With MS-B86bl, we obtain for CdRhNiIn [F-43m] a volume of 15.8 Å³/atom.
With DFT-PBEsol, we obtain for GdAuZn2Ga [I-4m2] a volume of 18.4 Å³/atom.
Calculations on CsZnScF6 [P312] with DFT-r2SCAN yield a volume of 18.7 Å³/atom.
Calculations on PtZnSi4N4 [P4_2/mcm] with r²SCAN+rVV10 yield a volume of 28.5 Å³/atom.
With DFT-PBEsol, we obtain for CdMg3SeTe3 [R3m] (at 2 GPa) a volume of 30.4 Å³/atom.
With PET-MAD-S 1.6+D3(BJ) (machine-learned potential), we obtain for Rb2GeF4Br2 [I4/mmm] (+1.5% biaxial strain in the (100) plane) a volume of 24.8 Å³/atom.
Calculations on HgTe [P3221] (+1% biaxial strain in the (11-20) plane) with DFT-PBEsol yield a volume of 30.2 Å³/atom. Experimentally, unstrained HgTe (F-43m) has a volume of 34.01 Å³/atom (diffraction).
With MACE-MPA-0 (machine-learned potential), we obtain for SrFeIrP2 [I-4m2] a volume of 17.9 Å³/atom.
Calculations on 1T-HfSe2 [P-3m1] (P = 3 GPa) with HSE06+D3(BJ) yield a volume of 22.0 Å³/atom.
With mBEEF, we obtain for Ag4BC [P4/mmm] a volume of 14.6 Å³/atom.
Calculations on BaAuH3 [R3m] with DFT-PBEsol yield a volume of 15.3 Å³/atom.
Calculations on Pb4ZnS3Se2 [I4mm] with vdW-DF3-opt1 yield a volume of 25.4 Å³/atom.